{"compound": "Pb2Sn2TeSSe2", "space_group": "P4/mmm", "system": "+0.75% (100) biaxial strain", "method": "DFT-r2SCAN", "volume [Å³/atom]": 29.4}
{"compound": "zirconium nitride (ZrN)", "space_group": "Fm-3m", "system": "at the lattice parameters of TiN", "method": "WC", "calculated band gap [eV]": 0.00, "experimental value": "unstrained ZrN (phase not stated): band gap = 0 eV (metallic, no gap)"}
{"compound": "strontium lead titanium oxide (Sr2PbTiO6)", "space_group": "P4mm", "system": "+0.5% axial strain in the [100] direction", "method": "DFT-PBE", "hole effective mass (harmonic mean over directions) [m₀]": 1.548}
{"compound": "tantalum vanadium oxide (TaVO5)", "space_group": "P4/nmm", "method": "DFT-PBEsol", "volume [Å³/atom]": 13.1, "experimental value": "TaVO5 (Pnma): volume = 16.19 Å³/atom (diffraction)"}
{"compound": "calcium zirconium hafnium oxide (Ca3ZrHf2O9)", "space_group": "P4/mmm", "method": "DFT-r2SCAN", "remark": "doubtful: it includes the strain energy of another functional's geometry", "ΔHf [eV/atom]": -3.45}
{"compound": "lead hafnium tin oxide (Pb2HfSnO6)", "space_group": "Fm-3m", "method": "DFT-PBEsol", "electron effective mass m* [m₀]": 0.28}
{"compound": "CoPt intermetallic", "space_group": "Pm-3m", "method": "PW91", "ΔHf [eV/atom]": 0.10, "experimental value": "CoPt (P4/mmm): formation enthalpy = -25 kJ/mol (thermochemical compilation)"}
{"compound": "ZrSeS", "space_group": "Imma", "method": "DFT-PBEsol", "volume [Å³/atom]": 23.9}
{"compound": "MnFePtNi", "space_group": "P4mm", "system": "-2.4% biaxial strain in the (110) plane, other dimensions held", "method": "DFT-PBEsol", "calculated band gap [eV]": 0.00}
{"compound": "beta-FeB", "method": "DFT-PBEsol", "remark": "doubtful", "near-Fermi-level density of states (DOS, window half-width ≈ 0.2 eV) [states/eV per atom]": 0.785}
{"compound": "Mo2SeTe3", "space_group": "Pm", "method": "DFT (LDA)", "volume [Å³/atom]": 23.6}
{"compound": "Au4In7Bi intermetallic", "space_group": "Amm2", "system": "+1.6% (100) biaxial strain", "method": "PET-OMat-S (machine-learned potential)", "energy relative to the unstrained structure [meV per atom]": 2.221, "mean in-plane stress σ∥ (positive = tensile) [GPa]": 0.835}
{"compound": "Zr3Ti4N7", "space_group": "C2/m", "system": "-0.8% uniaxial strain along [001]", "method": "DFT-PBE", "near-Fermi-level density of states (DOS, window half-width ≈ 0.4 eV) [states/eV per atom]": 0.395}
{"compound": "LaSb2FeO6", "space_group": "R3", "system": "at 2.5 gigapascals", "method": "DFT-PBEsol", "relative volume change [%]": -5.562}
{"compound": "SnPbSTe", "space_group": "R3m", "method": "MACE-MPA-0 (machine-learned potential)", "remark": "without LO-TO splitting", "ω_max(Γ) [cm^-1]": 250}
{"compound": "bronze-phase TiO2", "method": "DFT (LDA)", "calculated band gap [eV]": 2.67, "experimental value": "band gap = 3.0 eV (TiO2 (B), n-type)"}
{"compound": "ScAlO3", "space_group": "R32", "system": "-1.2% uniaxial strain along [0001]", "method": "DFT-PBE", "volume [Å³/atom]": 10.3, "experimental value": "unstrained ScAlO3 (Pnma): volume = 9.30 Å³/atom (293 K, diffraction)"}
{"compound": "Al2PAs", "space_group": "P-4m2", "system": "+1% uniaxial strain along [110]", "method": "GFN1-xTB (tight binding)", "energy relative to the unstrained structure [meV per atom]": 0.391, "uniaxial normal stress (compression negative) [GPa]": 0.591}
{"compound": "In2Al4N5Sb", "space_group": "P3m1", "system": "at 1 gigapascals", "method": "DFT-PBE", "near-Fermi-level density of states (DOS, window half-width ≈ 0.4 eV) [states/eV per atom]": 0.112}
{"compound": "zinc tin oxide (ZnSnO2)", "space_group": "P4mm", "system": "at 6 gigapascals", "method": "rev-vdW-DF2", "cell parameter a [angstrom]": 3.835, "unit-cell edge length c [angstrom]": 3.933, "crystal density [g/cm3]": 6.203, "mean NN distance [angstrom]": 2.058, "distance from tin to the closest atom in its first coordination shell [angstrom]": 2.217, "maximum first-shell bond length around tin [angstrom]": 2.217}
{"compound": "potassium scandium hafnium oxide (KScHf2O6)", "space_group": "Amm2", "method": "MACE-MPA-0 (machine-learned potential)", "Voigt–Reuss–Hill shear modulus [GPa]": 64.09, "E_Hill [GPa]": 165.7, "Poisson's ratio (Voigt–Reuss–Hill average)": 0.293, "polycrystalline longitudinal elastic wave velocity vl [km s⁻¹]": 5.872, "speed of sound (shear waves, polycrystal) [km s⁻¹]": 3.180, "Debye characteristic temperature from elastic data [K]": 437.6}
{"compound": "hafnium zirconium sulfide (HfZrS4)", "space_group": "P21/m", "method": "DFT-PBE", "lowest zone-center optical phonon frequency (negative if imaginary) [cm^-1]": 58.27}
{"compound": "calcium hafnium oxide (CaHfO2)", "space_group": "R3m", "method": "MACE-MPA-0 (machine-learned potential)", "remark": "without LO-TO splitting", "ω_max(Γ) [cm^-1]": 464}
{"compound": "NbPtSe2Te2", "space_group": "P3m1", "method": "rev-vdW-DF2", "crystal density [g/cm3]": 7.880, "mean NN distance [angstrom]": 2.644, "cell parameter a [angstrom]": 3.740, "unit-cell edge length c [angstrom]": 12.20, "Nb-site bond length averaged over the 6 nearest neighbours [angstrom]": 2.741}
{"compound": "titanium tantalum silicide (TiTaSi4)", "space_group": "P21/m", "system": "+1% (001) biaxial strain", "method": "DFT (LDA)", "near-Fermi-level density of states (DOS, window half-width ≈ 0.4 eV) [states/eV per atom]": 0.407, "energy relative to the unstrained structure [meV per atom]": 2.490, "mean in-plane stress σ∥ (positive = tensile) [GPa]": 2.877}
{"compound": "strontium vanadium oxide (Sr5V4O15)", "space_group": "P-3m1", "method": "PBE+U", "volume [Å³/atom]": 12.3}
{"compound": "PdCoNi6 intermetallic", "space_group": "P4/mmm", "method": "PET-OMat-S (machine-learned potential)", "lowest zone-center optical phonon frequency (negative if imaginary) [cm^-1]": 128.2}
{"compound": "CdZn5S5Se", "space_group": "P3m1", "system": "+2% (11-20) biaxial strain", "method": "DFT-PBE", "calculated band gap [eV]": 0.98}
{"compound": "lead zirconium titanium oxide (Pb2ZrTiO6)", "space_group": "P4mm", "method": "DFT-PBE", "crystal density [g/cm3]": 7.559, "mean NN distance [angstrom]": 2.047, "cell parameter a [angstrom]": 5.673, "shortest Pb nearest-neighbor distance [angstrom]": 2.534}
{"compound": "triclinic NiV2O6", "method": "DFT-HSE06", "calculated band gap [eV]": 2.78}
{"compound": "nickel tin chloride (NiSnCl6)", "space_group": "R3", "method": "DFT (LDA)", "remark": "without LO-TO splitting", "ω_max(Γ) [cm^-1]": 314}
{"compound": "zinc telluride (ZnTe)", "space_group": "P6222", "method": "PBE+D3", "lowest zone-center optical phonon frequency (negative if imaginary) [cm^-1]": 44.05}